According to HSE06, Ta$_{4}$Mn (I4/m) has a calculated band gap E$_{g}$ of 0.00 eV. At the PBEsol level, pyrite-type GeN2 (Pa-3) (-0.5% biaxial strain in the (001) plane) shows a calculated band gap E$_{g}$ of 2.45 eV. At the HSE06+D3(BJ) level, C12H12Br2Cl2AgN2 (P-1, No. 2) (remark: doubtful: the cells may be in different spin or electronic states, so their differences needn't come from the stated change) shows a calculated band gap E$_{g}$ of 0.00 eV. At the GLLB-SC level, Mg$_{3}$Cd$_{2}$ZnS$_{6}$ (P-4m2) shows a calculated band gap E$_{g}$ of 4.03 eV. According to r2SCAN, SnGe2Si2 (Imm2) has a calculated band gap E$_{g}$ of 0.21 eV. At the HSE06 level, AlB2-type NbB$_{2}$ (+3.6% biaxial strain in the (10-10) plane, other dimensions held) shows a calculated band gap E$_{g}$ of 0.00 eV. Experiment gives unstrained NbB2 (AlB2 type, P6/mmm) a band gap of 0 eV (a metal, no gap). According to r2SCAN, Ti$_{4}$FeAu$_{3}$ (P4/mmm) has a calculated band gap E$_{g}$ of 0.00 eV. At the HSE06+D3(BJ) level, NbMo2S3Se3 (P3m1) (-0.5% uniaxial strain along [1-100]) shows a calculated band gap E$_{g}$ of 0.00 eV. At the TASK level, SnPt$_{3}$Te$_{8}$ (P2/m) (-4.5% biaxial strain in the (010) plane, other dimensions held) shows a calculated band gap E$_{g}$ of 0.00 eV. At the r²SCAN+SOC level, Sr$_{2}$CuPBi (P2$_{1}$/m) shows a calculated band gap E$_{g}$ of 0.00 eV. At the HSE06 level, RuMoS4Cl (P4/nmm) shows a calculated band gap E$_{g}$ of 0.00 eV. According to MS-PBEl, VNi$_{2}$Al (P4/mmm) (+2% biaxial strain in the (001) plane, other dimensions held) has a calculated band gap E$_{g}$ of 0.00 eV. When unstrained VNi2Al (Heusler, Fm-3m) is measured, the band gap is 0 eV (a metal, no gap). At the HSE06 level, MoPdS$_{4}$ (P2$_{1}$/c) (on the lattice of MoPdSe4) shows a calculated band gap E$_{g}$ of 0.00 eV. According to GW (G0W0@r²SCAN), ZnGeO$_{3}$ (R-3) has a calculated band gap E$_{g}$ of 3.56 eV. According to vdW-DF-cx, Fe3Pd5 (Cmmm) (spins alternating (100) planes) has a calculated band gap E$_{g}$ of 0.00 eV. At the r2SCAN level, In2Ga2STe5 (Cm) (+4.5% biaxial strain in the (100) plane, other dimensions held) shows a calculated band gap E$_{g}$ of 0.23 eV. According to HSE06, chalcopyrite ZnSnAs2 (I-42d) (-0.75% biaxial strain in the (001) plane) has a calculated band gap E$_{g}$ of 0.72 eV. When unstrained ZnSnAs2 (I-42d) is measured, the band gap is 0.7 eV (polycrystal, thermal gap from Arrhenius slope of high-temperature conductivity). According to HSE03, NiPd$_{2}$Fe (P4/mmm) (-1% biaxial strain in the (001) plane) has a calculated band gap E$_{g}$ of 0.00 eV. At the HSE06 level, Au4CuBi4 (I-42m) (at 4 GPa) shows a calculated band gap E$_{g}$ of 0.00 eV. According to HSE06, SrPt4Sb6 (C2/c) (remark: doubtful: the gap is so narrow that the bands may be crossed or inverted) has a calculated band gap E$_{g}$ of 0.14 eV. At the DSH level, BaZnGe2O6 (R-3) (on the lattice of SrZnGe2O6) shows a calculated band gap E$_{g}$ of 6.87 eV. According to PBEsol, Na2TlPO4 (I-42m) has a calculated band gap E$_{g}$ of 3.49 eV. According to HISS+SOC, Ni$_{3}$CuInBi (P-6m2) has a calculated band gap E$_{g}$ of 0.00 eV. According to WC, U$_{2}$BiN$_{2}$ (I4/mmm) has a calculated band gap E$_{g}$ of 0.00 eV.